First-principles data

compound & symmetry & system & theory & remark & result & measured \\
\hline
Ti$_2$SSe$_2$Te & P3m1, trigonal & - & DFT (r2SCAN) & doubtful: it includes the strain energy of another functional's geometry & heat of formation -1.23 eV/atom & - \\
TiO2 & Pna21 & - & hybrid DFT (HSE06) & - & lowest Γ-point phonon frequency excluding acoustic modes (imaginary reported as negative) 24.77 cm-1 & - \\
BeCd$_2$SeTe$_2$ & Imm2, orthorhombic & - & hybrid DFT (HSE06) & - & calculated direct gap E$_g$,dir 1.732 eV & - \\
InAlZr$_2$ & I4/mmm, tetragonal & lattice fixed to that of Zr$_2$ZnIn & DFT (LDA) & - & calculated band gap E$_g$ 0.00 eV & - \\
FeLa$_2$MgO$_6$ & R$\bar{3}$, rhombohedral & - & DFT (r2SCAN) & doubtful; without LO-TO splitting & highest optical phonon frequency at Γ 684 cm-1 & - \\
SeTe$_2$ & P1, triclinic & - & DFT (LDA) & without LO-TO splitting & highest optical phonon frequency at Γ 160 cm-1 & - \\
Rb2NbMnF6 & Fm-3m & - & hybrid DFT (HSE06) & - & average volume per atom 16.3 Å³ per atom & - \\
Ag$_2$LaCd & R$\bar{3}$m, rhombohedral & - & TPSS & - & heat of formation -0.24 eV/atom & - \\
Mg5S3Se2 & I-4m2 & - & hybrid DFT (HSE06) & - & calculated direct gap E$_g$,dir 3.904 eV & - \\
AuRhMg$_4$ & P4/mmm, tetragonal & lattice fixed to that of Mg$_4$RhCu & DFT (r2SCAN) & - & DOS near E$_F$ (about ±0.2 eV) 0.244 states/eV per atom; direction-averaged Drude plasma frequency 5.755 eV; ab-plane unscreened plasma frequency 6.001 eV; ω$_p$ ∥ c 5.227 eV; ρ × λ (directional average) 14.61 10⁻¹⁶ Ω m²; basal-plane ρλ 13.21 10⁻¹⁶ Ω m² & - \\
BaZnO2 & Cmcm & -0.5% biaxial strain in the (001) plane & hybrid DFT (HSE06) & - & calculated direct gap E$_g$,dir 3.919 eV; strain energy per atom 0.251 meV/atom; average in-plane stress (tensile positive) -1.161 GPa & - \\
tetragonal lead titanate & P4mm, tetragonal & -0.75% uniaxial deformation along [110] & hybrid DFT (HSE06) & - & calculated band gap E$_g$ 3.00 eV & - \\
IrMoZrTi & F$\bar{4}$3m, cubic & - & DFT (LDA) & - & DOS near E$_F$ (about ±0.2 eV) 0.813 states/eV per atom; average v$_F$ 3.718 10⁵ m/s & - \\
Sc2NiPd & P4/mmm & - & MACE-MPA-0 (machine-learned potential) & without LO-TO splitting & highest optical phonon frequency at Γ 225 cm-1 & - \\
ZnZrN2 & I-42d & - & DFT (PBEsol) & - & heat of formation -0.91 eV/atom & - \\
CsLaTe2 & R-3m & - & DFT (PBEsol) & - & heat of formation -1.46 eV/atom & - \\
TiZrS$_4$Br$_3$Cl & P1, triclinic & - & HSE06+D3(BJ) & - & calculated band gap E$_g$ 1.98 eV & - \\
chalcopyrite cadmium silicon arsenide & - & +4.5% shear, axes [110] and [001] & hybrid DFT (HSE06) & without LO-TO splitting & highest optical phonon frequency at Γ 399 cm-1 & - \\
CdZnCuMgSe$_4$ & I$\bar{4}$, tetragonal & under an applied pressure of 4 GPa & hybrid DFT (HSE06) & - & calculated band gap E$_g$ 0.00 eV & - \\
MgHfF6 & R-3 & - & DFT (LDA) & without LO-TO splitting & highest optical phonon frequency at Γ 708 cm-1 & - \\
NaRbPH & P3m1, trigonal & lattice fixed to that of KNaPH & DFT (PBEsol) & - & calculated direct gap E$_g$,dir 1.677 eV & - \\
PtLi$_2$Cs$_2$O$_4$ & C2/m, monoclinic & - & DFT (r2SCAN) & - & heat of formation -1.38 eV/atom & - \\
Mn$_2$Mg$_2$S$_3$Se & R3m, rhombohedral & - & DFT (PBEsol) & not the ground state & lowest Γ-point phonon frequency excluding acoustic modes (imaginary reported as negative) 36.93 cm-1 & - \\
Al$_2$Ti$_2$Zr & P4/mbm, tetragonal & - & MACE-MPA-0 (machine-learned potential) & - & average volume per atom 17.6 Å³ per atom & - \\
Cu2CdSiSe2Te2 & Fmm2 & - & PET-MAD-S 1.6+D3(BJ) (machine-learned potential) & - & lowest Γ-point phonon frequency excluding acoustic modes (imaginary reported as negative) 40.15 cm-1 & - \\
CaRb$_2$Cl$_2$I$_2$ & I4/mmm, tetragonal & - & DFT (r2SCAN) & - & average volume per atom 38.4 Å³ per atom & - \\
MnNb$_2$ & I4/mcm, tetragonal & - & DFT (r2SCAN) & without LO-TO splitting & highest optical phonon frequency at Γ 288 cm-1 & - \\
rock-salt SrO & Fm-3m & - & DFT (LDA) & without LO-TO splitting & highest optical phonon frequency at Γ 218 cm-1 & highest zone-centre phonon 224.2 cm⁻¹ (TO mode) \\
WZrSe$_2$Te$_2$ & P2/m, monoclinic & - & rVV10 & - & bulk modulus K 37 GPa & - \\
Pb$_3$Si & Pmma, orthorhombic & - & DFT (LDA) & - & average volume per atom 32.2 Å³ per atom & - \\
Sn$_2$WNb$_5$ & P$\bar{4}$m2, tetragonal & - & DFT (r2SCAN) & - & average volume per atom 18.2 Å³ per atom & - \\
YBa$_2$O$_3$F & P4/nmm, tetragonal & - & DFT (PBEsol) & - & electron effective mass m* 0.70 m₀ & - \\